When B1 ZnO ([001] axis strained uniaxially by +1%) is calculated with DFT-PBEsol (remark: without LO-TO splitting), the top zone-centre optical mode is 249 cm^-1. As measured, ZnO (P63mc) has a highest zone-centre phonon of 552 cm⁻¹ (the silent B1 mode, at 10 K, by inelastic neutron scattering, on a single crystal).

When VRh (Cmmm) (-0.8% uniaxial strain along [001]) is calculated with DFT-PBEsol (remark: without LO-TO splitting), the top zone-centre optical mode is 310 cm^-1.